Sr3Cd2As2Se2 (R-3m, no. 166), (01-18)-oriented surface
functional: r²SCAN+rVV10
surface energy: 0.75 J/m²

berndtite (SnS2) (P-3m1, no. 164), (0001)-oriented surface
functional: r²SCAN+rVV10
surface energy: 0.14 J/m²

CuBS2 (I-42d), (110) surface, slab: large
functional: the study of adsorption in HSE06+D4 (starting from r²SCAN's structures)
adsorption energy of CO by HSE06+D4: -0.69 eV

Ir6In3SbS4 (P2/m, no. 10)
functional: HSE06
magnetic moment: 0.00 μB per atom

Sr5PtBi3 (P6_3/mcm, no. 193), compare: mixture
functional: PBEsol
band gap in PBEsol: 0.00 eV

Sm2O3 (Ia-3), (111) surface
functional: PBEsol
surface energy: 0.93 J/m²

Ti3W4C7 (P63/mmc)
functional: r2SCAN
lowest plasma frequency of any direction: 0.35 eV
highest plasma frequency of any direction: 2.56 eV
plasma frequency along a: 2.56 eV
plasma frequency along b: 2.56 eV
plasma frequency along c: 0.35 eV
root-mean-square Fermi velocity: 5.48 10⁵ m/s

Ag (P4_132, no. 213)
functional: r²SCAN+rVV10
mean surface energy of the equilibrium shape: 1.20 J/m²
flatness of the equilibrium shape: 1
elongation of the equilibrium shape: 1
sphericity of the equilibrium shape: 0.99
formation energy of a 5 nm particle: 0.217 eV per atom
experiment: Ag (Fm-3m): mean surface energy 1.1 J/m²

Rb4TiO4 (P-1, no. 2)
functional: r²SCANh
volume: 21.3 Å³ per atom

OsSi2P4 (Cc)
functional: r2SCAN
volume: 16.4 Å³ per atom

NaCa2YTe4 (P2/m, no. 10)
functional: r²SCAN+rVV10
calculated band gap: 1.09 eV

Sc4TaC4I (P6_3/mmc, no. 194)
functional: r2SCAN
formation energy: -0.76 eV per atom

Gd3SiON3H2 (Cmc21)
functional: r2SCAN
remark: the magnetic order is undecided
magnetic moment: 0.70 μB per atom

TlCoTe2 (P-3m1)
functional: r²SCAN+rVV10
density: 8.54 g/cm³
energy above competing phases: 62 meV/atom
cohesive energy: 3.23 eV/atom
states at Fermi level: 0.28 per eV per atom

Sc2NiRu (Fm-3m)
functional: r2SCAN
formation energy: -0.58 eV per atom

Tl8Al4Si2Te3Se11 (P1, no. 1), (01-1)-oriented surface
functional: band alignment in G0W0 (on r²SCAN's bands)
ionisation energy by G0W0: 5.25 eV
electron affinity by G0W0 at the most stable face: 2.85 eV

CsMgSiTe3 (C2/m, no. 12)
functional: r²SCAN+rVV10
bulk modulus: 26 GPa

HfAl8C7 (R-3m)
functional: r2SCAN
volume: 11.6 Å³ per atom

CsLi2ScO3 (Ama2, no. 40)
functional: r2SCAN
calculated band gap: 4.09 eV

G-La2Si2O7 (P21/c)
functional: r2SCAN
formation energy: -3.48 eV per atom

NbMo3B5 (Cmcm, no. 63)
functional: r2SCAN
shear modulus: 213 GPa
Young's modulus: 522 GPa

ilmenite-type MgGeO3 (R-3)
functional: HSE06
calculated band gap: 5.97 eV
experiment: MgGeO3 (Pbca): optical gap 5.68 eV (polycrystal, 295 K, diffuse reflectance)

Na2CrO4 (R-3, no. 148)
functional: r²SCAN+U
shear modulus: 7 GPa
Young's modulus: 20 GPa

Hg3(BF4)AsTe (P3m1, no. 156)
functional: r²SCAN+rVV10
volume: 20.9 Å³ per atom

Ga5AlSb5As (Pmm2)
functional: r²SCAN+rVV10
volume: 27.5 Å³ per atom

PdHf15O32 (C2, no. 5)
functional: r2SCAN
volume: 12.2 Å³ per atom

Ta2SiTe4 (P21/c)
functional: r²SCAN+rVV10
bulk modulus: 42 GPa

SrLa12Sn2TcO24 (R-3, no. 148)
functional: r2SCAN
remark: the magnetic order is undecided
magnetic moment: 0.12 μB per atom

IrPd2Sb2Te (Pnma, no. 62), (011)-oriented surface
functional: r2SCAN
surface energy: 0.74 J/m²

Li6MgTe4 (P-4m2, no. 115), (203)-oriented surface
functional: r2SCAN
surface energy: 0.35 J/m²

Cu6PtO8 (Pmmm, no. 47), (010)-oriented surface
functional: r2SCAN
surface energy: 0.72 J/m²

Ba8O7(O2) (R-3m)
functional: r2SCAN
formation energy: -2.58 eV per atom